First-principles data

Formula	Symmetry	Case	Functional	Remark	Result	experiment
cubic perovskite BiAlO3	-	-	GGA-PBE	-	incompressibility 189 GPa	-
ordered Sn0.4Si0.1Ge0.5	Imm2	-	DFT-LDA	doubtful: it includes the strain energy of another functional's geometry	formation energy per atom 0.07 eV/atom	-
CoCuCs2F6	Fm-3m	-	PET-OMat-S (machine-learned potential)	-	lowest ω_opt(Γ) (< 0 if imaginary) -193.1 cm-1	-
Pt2Ni	Fm-3m	-	GGA-PBEsol	-	formation energy per atom 0.28 eV/atom	-
rock salt SrS	Fm-3m	+3% uniaxial strain along [001]	PET-MAD-S 1.6 (machine-learned potential)	-	V/N 28.2 A^3/atom	unstrained SrS (Fm-3m): volume = 27.26 Å³/atom (diffraction)
CaCdC2O6	R-3	+0.5% biaxial strain in the (10-10) plane	PET-OMat-S (machine-learned potential)	-	V/N 12.4 A^3/atom	-
ordered In0.125Al0.875	P4/mmm	-	WC	-	DOS within ~0.2 eV of EF 0.384 states/eV per atom	-
BiNa	P4/mmm	-	GGA-PBE	-	DOS within ~0.2 eV of EF 0.357 states/eV per atom; average Fermi velocity 10.62 10⁵ m/s	-